{"compound": "CsAgS3", "space_group": "C2/c", "system": "(010) surface, 12.9 Å film", "method": "r²SCAN", "mean distance to the nearest neighbour [Å]": 2.437, "distance between the film's outermost nuclei [Å]": 11.58, "shortest distance between two atoms [Å]": 2.084}
{"compound": "delafossite ScCuO2", "space_group": "R-3m", "system": "As at the O position, 3.85% As", "method": "LC-ωPBE", "remark": "doubtful", "calculated widest gap near the Fermi level [eV]": 6.019, "lab value": "undoped ScCuO2 (3-layer polytype, R-3m): optical gap 3.88 eV (powder, UV-vis absorption spectra)"}
{"compound": "(11-20)-oriented Ba2PtGa surface", "space_group": "R3m", "system": "9.0 Å film", "method": "GGA-PBEsol", "density of states within about 0.2 eV of the Fermi level [states/eV per atom]": 0.825}
{"compound": "(010)-oriented TiNi2CuAl2 surface", "space_group": "Amm2", "system": "4.2 Å film", "method": "GGA-PBEsol", "surface energy [J/m2]": 1.73}
{"compound": "(111)-oriented CdO surface", "space_group": "Pm-3n", "system": "5.4 Å film", "method": "HSE", "mean distance to the nearest neighbour [Å]": 2.106, "distance between the film's outermost nuclei [Å]": 3.563, "shortest distance between two atoms [Å]": 2.063}
{"compound": "UPt3", "space_group": "P63/mmc", "system": "(0001) surface, 7.4 Å film", "method": "LDA", "net magnetic moment [μB/atom]": 0.39}
{"compound": "Sc2HfGa", "space_group": "P4/mmm", "method": "r²SCAN", "volume [Å³/atom]": 21.0}
{"compound": "Sc3S2", "space_group": "R-3m", "system": "neutral interstitial Ar atom, 35-atom cell, Sc-rich", "method": "HSE", "remark": "doubtful: it includes the strain energy of another functional's geometry", "formation energy [eV]": 4.09}
{"compound": "K7TaAs4", "space_group": "Pmn21", "system": "neutral interstitial Kr atom, 24-atom cell", "method": "HSE", "calculated widest gap near the Fermi level [eV]": 1.943, "calculated gap between filled and empty levels [eV]": 1.943, "lab value": "undoped K7TaAs4 (Pmn21): band gap 1.8 eV"}
{"compound": "(100)-oriented HfCoSi surface", "space_group": "I4/mmm", "system": "5.5 Å film", "method": "GGA-PBEsol", "surface energy [J/m2]": 2.71}
{"compound": "(110)-oriented TiWN surface", "space_group": "I41md", "system": "7.4 Å film", "method": "HSE", "calculated band gap [eV]": 0.00}
{"compound": "PtSi2", "space_group": "Pnnm", "system": "(001) surface, 12.5 Å film", "method": "HSE", "calculated band gap [eV]": 0.00}
{"compound": "(11-20)-oriented IrPtTe6 surface", "space_group": "R-3", "system": "13.1 Å film", "method": "r²SCAN", "mean distance to the nearest neighbour [Å]": 2.629, "distance between the film's outermost nuclei [Å]": 12.71, "shortest distance between two atoms [Å]": 2.567}
{"compound": "Sc2Co3Al", "space_group": "R-3m", "system": "Cd at the Al position, 1 in 4", "method": "BLYP", "density of states within about 0.4 eV of the Fermi level [states/eV per atom]": 1.201, "spin polarisation near the Fermi level [%]": -41.15, "net spin moment of the cell [μB]": 11.49, "largest spin moment on one atom [μB]": 1.157}
{"compound": "H2Ti6O13", "space_group": "C2/m", "method": "r2SCAN+D3(BJ)", "calculated widest gap near the Fermi level [eV]": 3.424, "calculated gap between filled and empty levels [eV]": 3.424}
{"compound": "Sr2AgPdNi8", "space_group": "P-6m2", "method": "MACE-MPA-0 (machine-learned potential)", "shear modulus (Hill average) [GPa]": 43.60, "Young's modulus (Hill average) [GPa]": 113.6, "elastic constant C11 [GPa]": 134.2, "elastic constant C12 [GPa]": 60.21, "elastic constant C13 [GPa]": 75.99, "elastic constant C33 [GPa]": 192.4}
{"compound": "anti-B-sesquioxide-type Mg3N2", "space_group": "C2/m", "system": "neutral Mg vacancy (site 4 of 5), 45-atom cell", "method": "MGGAC", "net spin moment of the cell [μB]": 2, "largest spin moment on one atom [μB]": 0.414}
{"compound": "Sc3Ti3Zn7", "space_group": "R3m", "method": "GGA-PBEsol", "net magnetic moment [μB/atom]": 0.22}
{"compound": "In2TeSe", "space_group": "P-3m1", "method": "r2SCAN+D3(BJ)", "lattice constant a [Å]": 4.174, "lattice constant c [Å]": 17.37}
{"compound": "Zr3FeCu", "space_group": "C2/m", "method": "MS-B86bl", "remark": "doubtful: it includes the strain energy of another functional's geometry", "formation energy [eV/atom]": -0.09}
{"compound": "(100)-oriented Rh3Al surface", "space_group": "I4/mmm", "system": "5.7 Å film", "method": "GGA-PBEsol", "work function [eV]": 4.98}
{"compound": "(100)-oriented CaCu2GeS4 surface", "space_group": "I-42m", "system": "5.8 Å film", "method": "r2SCAN+rVV10", "surface energy [J/m2]": 0.76}
{"compound": "Ta5Nb2C7", "space_group": "R-3m", "method": "GGA-PBEsol", "density of states within about 0.4 eV of the Fermi level [states/eV per atom]": 0.320}
{"compound": "FePdNi2N", "space_group": "P4/mmm", "system": "P substituting for N, 1 in 6", "method": "GGA-PBEsol", "substitution energy [eV]": 0.71}
{"compound": "La3Rh2Ag2Ge4", "space_group": "Immm", "system": "Pt at the Ag position, 1 in 6", "method": "GGA-PBEsol", "remark": "doubtful: it relaxed to a cell whose proportions differ from the given one's by over 8%", "substitution energy [eV]": -1.51}
{"compound": "(100)-oriented NpAu2Si2 surface", "space_group": "I4/mmm", "system": "4.2 Å film", "method": "LDA", "remark": "doubtful: it includes the strain energy of another functional's geometry", "surface energy [J/m2]": 1.48}
{"compound": "(100)-oriented Ba4BiI5 surface", "space_group": "Immm", "system": "5.2 Å film", "method": "HSE12s", "ionization energy [eV]": 4.01}
{"compound": "RuRh4Al5", "space_group": "P4/mmm", "method": "optB88-vdW", "remark": "doubtful: it includes the strain energy of another functional's geometry", "formation energy [eV/atom]": -0.92}
{"compound": "YRhInGa4", "space_group": "P4/mmm", "system": "Sn substituting for Ga, 1 in 16", "method": "r²SCAN", "lattice constant a [Å]": 4.417, "lattice constant c [Å]": 6.876, "mean distance from the doped site to its 3 nearest neighbours [Å]": 2.677, "change in volume per atom [%]": 1.544}
{"compound": "V5B2P", "space_group": "I4/mcm", "system": "neutral P vacancy, 32-atom cell", "method": "r²SCAN", "density of states within about 0.4 eV of the Fermi level [states/eV per atom]": 0.494}
{"compound": "Ti4WIn3", "space_group": "P4/mmm", "system": "neutral antisite W on the In sublattice (13-fold site), 32-atom cell, from the pure elements", "method": "r2SCAN+SOC", "formation energy [eV]": 0.44}
{"compound": "NiPtBi2O8", "space_group": "P2/m", "system": "neutral Ni-on-Bi antisite, 24-atom cell", "method": "OFR2", "density of states within about 0.4 eV of the Fermi level [states/eV per atom]": 0.501, "spin polarisation near the Fermi level [%]": -7.30, "net spin moment of the cell [μB]": 4.265, "largest spin moment on one atom [μB]": 1.233}